{"compound": "In2Te (indium telluride)", "space_group": "Cmcm", "method": "vdW-DF-cx", "mean density of states in a window of roughly ±0.2 eV centred on EF [states/eV per atom]": 0.411}
{"compound": "HfPdCu intermetallic", "space_group": "I4mm", "method": "PET-MAD-S 1.6 (machine-learned potential)", "atomic volume [Å^3/atom]": 16.0}
{"compound": "lithium niobate-type zinc metagermanate", "system": "uniaxial strain ∥ [11-20]: +2%", "method": "DFT (PBEsol)", "remark": "without LO-TO splitting", "highest phonon wavenumber at q = 0 (without LO–TO splitting) [1/cm]": 704}
{"compound": "VMoN (vanadium molybdenum nitride)", "space_group": "P4/nmm", "method": "SevenNet-0 (machine-learned potential)", "lowest q = 0 optical phonon frequency ν_opt (minus sign if imaginary) [1/cm]": 67.34}
{"compound": "LiAlSnPbO6", "space_group": "R3", "method": "AM05", "elastic tensor component C44 [GPa]": 63.33, "maximum zone-centre vibrational frequency of the computational cell [1/cm]": 614.5, "Voigt-Reuss-Hill Poisson ratio ν_VRH": 0.224, "longitudinal sound velocity vl (polycrystalline) [km s⁻¹]": 5.454, "shear sound speed (polycrystalline) [km s⁻¹]": 3.252, "Debye temperature (elastic) [K]": 476.6}
{"compound": "ordered CdS0.4Te0.6", "space_group": "I-4m2", "method": "MACE-MPA-0 (machine-learned potential)", "elastic tensor component C44 [GPa]": 19.33, "Voigt-Reuss-Hill Poisson ratio ν_VRH": 0.351, "longitudinal sound velocity vl (polycrystalline) [km s⁻¹]": 3.335, "shear sound speed (polycrystalline) [km s⁻¹]": 1.597, "Debye temperature (elastic) [K]": 168.1}
{"compound": "TaV2MoO6", "space_group": "R3", "system": "at 5 GPa", "method": "hybrid DFT (HSE06)", "remark": "doubtful", "calculated energy gap [eV]": 1.94}
{"compound": "TaRh intermetallic", "space_group": "P2_1/m", "method": "DFT (PBEsol)", "K0 [GPa]": 250}
{"compound": "Zn3Se2Te", "space_group": "P3m1", "method": "DFT (r2SCAN)", "crystal density [g/cm3]": 5.410, "mean NN distance [Å]": 2.481, "a [Å]": 4.117, "unit-cell parameter c [Å]": 10.07, "average distance from the Zn site to its 4 nearest neighbors [Å]": 2.522}
{"compound": "AgCNS", "space_group": "Pnnm", "experiment": "AgCNS (C2/c): highest zone-centre phonon 2150 cm⁻¹ (powder, Raman)", "method": "DFT (r2SCAN)", "remark": "without LO-TO splitting", "highest phonon wavenumber at q = 0 (without LO–TO splitting) [1/cm]": 2204}
{"compound": "CoCuSn2 intermetallic", "space_group": "P-3m1", "method": "r2SCAN+rVV10", "mean density of states in a window of roughly ±0.4 eV centred on EF [states/eV per atom]": 0.597}
{"compound": "TiInSb (titanium indium antimonide)", "space_group": "P4/nmm", "method": "DFT (PBEsol)", "heat of formation [eV/atom]": -0.22}
{"compound": "MoRuHg intermetallic", "space_group": "I4mm", "system": "same cell size and shape as MoRuAu", "method": "DFT (LDA)", "mean density of states in a window of roughly ±0.2 eV centred on EF [states/eV per atom]": 0.612, "average band velocity magnitude at EF [10⁵ m/s]": 3.334}
{"compound": "BaSrMo2O8", "space_group": "Pm", "system": "-1.6% biaxial strain in the (100) plane", "method": "PET-OMAD-S (machine-learned potential)", "lowest q = 0 optical phonon frequency ν_opt (minus sign if imaginary) [1/cm]": 41.58}
{"compound": "Sc4GeSe2Te", "space_group": "P2/m", "method": "DFT (LDA)", "mean density of states in a window of roughly ±0.2 eV centred on EF [states/eV per atom]": 0.402}
{"compound": "Hf2OS", "space_group": "P6_3/mmc", "system": "same cell size and shape as Hf2CS", "method": "WC", "mean density of states in a window of roughly ±0.2 eV centred on EF [states/eV per atom]": 0.797}
{"compound": "SnTiSe2Te2", "space_group": "P3m1", "method": "rVV10", "elastic tensor component C33 [GPa]": 34.50, "elastic tensor component C44 [GPa]": 4.68, "Voigt-Reuss-Hill Poisson ratio ν_VRH": 0.351}
{"compound": "BTeF", "space_group": "R3m", "method": "rev-vdW-DF2", "K0 [GPa]": 27}
{"compound": "MoAu3Zn2 intermetallic", "space_group": "P4/mmm", "method": "PET-OMat-S (machine-learned potential)", "atomic volume [Å^3/atom]": 16.3}
{"compound": "Sc2MnFeAu8", "space_group": "I4/mmm", "method": "hybrid DFT (HSE06)", "magnetic moment per atom [μ_B/atom]": 0.67}
{"compound": "Ge7C", "space_group": "Cm", "method": "DFT (r2SCAN)", "remark": "without LO-TO splitting", "highest phonon wavenumber at q = 0 (without LO–TO splitting) [1/cm]": 549}
{"compound": "ScHfW4 intermetallic", "space_group": "F-43m", "method": "DFT (PBEsol)", "lowest q = 0 optical phonon frequency ν_opt (minus sign if imaginary) [1/cm]": 132.1, "electron-phonon coupling parameter": 0.228, "electron MFP at 300 K [nm]": 9.535}
{"compound": "Ru2Ti2CN", "space_group": "Pm", "method": "DFT (PBEsol)", "remark": "doubtful: it relaxed to a cell whose proportions differ from the given one's by over 8%", "lowest q = 0 optical phonon frequency ν_opt (minus sign if imaginary) [1/cm]": 151.6, "electron-phonon coupling parameter": 0.734, "electron MFP at 300 K [nm]": 1.499}
{"compound": "AuMnS2", "space_group": "R-3m", "system": "on the lattice of AuCoS2", "method": "SevenNet-l3i5 (machine-learned potential)", "remark": "without LO-TO splitting", "highest phonon wavenumber at q = 0 (without LO–TO splitting) [1/cm]": 499}
{"compound": "Ag2HgPbSTe3", "space_group": "Cm", "method": "DFT (r2SCAN)", "mean density of states in a window of roughly ±0.2 eV centred on EF [states/eV per atom]": 0.221}
{"compound": "RhCuTe4 (rhodium copper telluride)", "space_group": "P2/m", "system": "pressure: 4 GPa", "method": "optB88-vdW", "mean density of states in a window of roughly ±0.2 eV centred on EF [states/eV per atom]": 0.420}
{"compound": "BaLaFeO4 (barium lanthanum iron oxide)", "space_group": "I4mm", "method": "MACE-MPA-0 (machine-learned potential)", "atomic volume [Å^3/atom]": 15.1}
{"compound": "PdCo8 intermetallic", "space_group": "I4/mmm", "method": "OFR2", "mean density of states in a window of roughly ±0.2 eV centred on EF [states/eV per atom]": 0.984, "spin polarization P close to the Fermi level [%]": -71.44, "largest local spin magnetic moment μ_spin [Bohr magnetons]": 1.784}
{"compound": "ZnPtPd2 intermetallic", "space_group": "P4/mmm", "method": "DFT (PBEsol)", "atomic volume [Å^3/atom]": 14.3}
{"compound": "B2 CoAl", "space_group": "Pm-3m", "experiment": "density 6.14 g/cm³ (B2, from lattice parameters), a = 2.86 Å", "method": "DFT (PBEsol)", "crystal density [g/cm3]": 6.341, "mean NN distance [Å]": 2.445, "a [Å]": 2.823, "average distance from the Co site to its 14 nearest neighbors [Å]": 2.607}
{"compound": "hexagonal La2O3", "space_group": "P-3m1", "system": "+5.4% shear strain between [1-100] and [0001]", "experiment": "La2O3 (C-form, Ia-3): optical gap 5.6 eV (film, onset of strong absorption, UV absorption edge)", "method": "DFT (LDA)", "calculated lowest direct band-gap energy E_dir [eV]": 3.808}
{"compound": "CsCl-type IrAl", "system": "ε_biax = +1.5% in the (110) plane", "method": "DFT (PBEsol)", "remark": "doubtful", "average band velocity magnitude at EF [10⁵ m/s]": 3.457}